crystal	symmetry	system	theory	result	measured
delafossite AgInO2	R-3m	-3% uniaxial strain along [11-20], other dimensions held	DFT-HSE06	theoretical smallest direct gap 2.582 eV; energy relative to the unstrained cell 8.033 meV/atom; uniaxial stress, positive in tension -5.956 GPa	unstrained AgInO2 (3-layer polytype, R-3m): smallest direct gap 3.0 eV (powder, diffuse reflectance)
ScMgNO	P4/mmm, no. 123	at p = 3 GPa	DFT-HSE06	theoretical smallest direct gap 1.999 eV	-
Sn4SSe2Te	P2/m, no. 10	fixed Pb4SSe2Te cell	TASK	theoretical smallest direct gap 0.196 eV	-
K3RbBr4	Cmmm	on the lattice of K3RbCl4	DD-RSH-CAM	theoretical smallest direct gap 7.971 eV	-
Rb2SiH6	Fm-3m	-	DFT-r2SCAN	theoretical smallest direct gap 2.985 eV	-
AlScN2	Pmc21, no. 26	under uniaxial strain of +1.5% in the [010] direction	DFT-PBEsol	theoretical smallest direct gap 2.094 eV	-
CaKP	P4/nmm, no. 129	-	DD-RSH-CAM	theoretical smallest direct gap 2.909 eV	-
ZrGeO4 (zirconium germanate)	I41/a, no. 88	(001) in-plane biaxial strain of -0.75%	TPSS	theoretical smallest direct gap 4.460 eV	-